First-principles data

SevenNet-0 (machine-learned potential) gives SnGe9 (R3m, no. 160) (uniaxially strained by -2.4% along [1-100]) a volume of 24.9 Å³/atom.
PBE gives YHf2Zr (Pmm2, no. 25) (uniaxially strained by +3.6% along [001]) a volume of 25.0 Å³/atom.
PBEsol gives C54 TiSi2 (Fddd) a volume of 13.8 Å³/atom. In experiments on TiSi2 (Fddd), the volume is 14.14 Å³/atom (diffraction).
SevenNet-l3i5 (machine-learned potential) gives HoSb (Fm-3m) a volume of 29.5 Å³/atom. Experimentally, it has a volume of 28.79 Å³/atom (diffraction).
SevenNet-0 (machine-learned potential) gives TiPdGe (P-62m, no. 189) (biaxially strained by -1% in the (0001) plane) a volume of 15.9 Å³/atom. Measurements on unstrained TiPdGe (P-62m) find a volume of 15.52 Å³/atom (293 K, diffraction).
LDA predicts that Co (Fm-3m) has a volume of 10.2 Å³/atom. As measured, it has a volume of 11.13 Å³/atom (diffraction).
r²SCAN gives ScAlN2 (P3m1, no. 156) (uniaxially strained by +1.5% along [0001]) a volume of 12.4 Å³/atom.
LDA predicts that TiAsCl (P3m1, no. 156) (biaxially strained by -1% in the (0001) plane) has a volume of 19.2 Å³/atom.
PBE+D3(BJ) gives Sb (R-3m, no. 166) a volume of 28.4 Å³/atom. Experimentally, Sb (Pm-3m) has a volume of 31.55 Å³/atom (diffraction).
PBE predicts that Sc3InN4 (R-3m, no. 166) (uniaxially strained by +1.5% along [1-100]) has a volume of 12.0 Å³/atom.
PBE+D4 predicts that Cu2S (Fm-3m) has a volume of 13.9 Å³/atom. Measurements on Cu2S (P43212) find a volume of 15.02 Å³/atom (diffraction).
PBEsol predicts that TlInN2 (P3m1, no. 156) (biaxially strained by +2% in the (10-10) plane) has a volume of 16.6 Å³/atom.
rigid-ion Morse (force field) predicts that ZrSi3O8 (Fmm2, no. 42) has a volume of 21.2 Å³/atom.
PBEsol predicts that HfZr2CN2 (C2/m, no. 12) (biaxially strained by -0.5% in the (001) plane) has a volume of 11.9 Å³/atom.
CHGNet 0.3.0 (machine-learned potential) predicts that MgSnPbBr6 (P312, no. 149) (at a pressure of 2 GPa) has a volume of 30.3 Å³/atom.
PBE gives WMoO6 (Pmma, no. 51) (biaxially strained by -1% in the (100) plane) a volume of 14.2 Å³/atom.
PBEsol gives InGa3PAs3 (Pm, no. 6) a volume of 23.3 Å³/atom.
PBE gives NaCuO2 (Cmcm, no. 63) a volume of 14.0 Å³/atom. When NaCuO2 (C2/m) is measured, the volume is 11.44 Å³/atom (diffraction).
rigid-ion Morse (force field) gives cubic perovskite SrTiO3 (uniaxially strained by -1.2% along [110]) a volume of 12.0 Å³/atom. In the lab, unstrained SrTiO3 (Pm-3m) shows a volume of 11.85 Å³/atom (diffraction).
PBEsol predicts that PbFCl-type LaOCl (biaxially strained by -3% in the (001) plane) has a volume of 18.5 Å³/atom. When unstrained LaOCl (P4/nmm) is measured, the volume is 19.46 Å³/atom (diffraction).
PBE predicts that In5GaN6 (P3m1, no. 156) has a volume of 15.4 Å³/atom.
r²SCAN gives TaNbN2 (P3m1) a volume of 13.1 Å³/atom.
MACE-MPA-0 (machine-learned potential) predicts that In2BP2As (P3m1, no. 156) has a volume of 22.5 Å³/atom.
PBE gives Cs2HgO2 (I4/mmm, no. 139) a volume of 30.2 Å³/atom. In the lab, it shows a volume of 27.46 Å³/atom (diffraction).